| crystal | symmetry | case | method | calculated energy band gap [eV] | measured |
|---|---|---|---|---|---|
| PtNi3Ge2Si2 | Pm | +0.5% biaxial strain in the (100) plane | GGA-PBE | 0.00 | - |
| 3R-MoSe2 | R3m | +0.75% biaxial strain in the (0001) plane | r2SCAN0 | 1.94 | MoSe2 (R3m): optical gap 1.54 eV (nanostructure, 1 layer, photoluminescence) |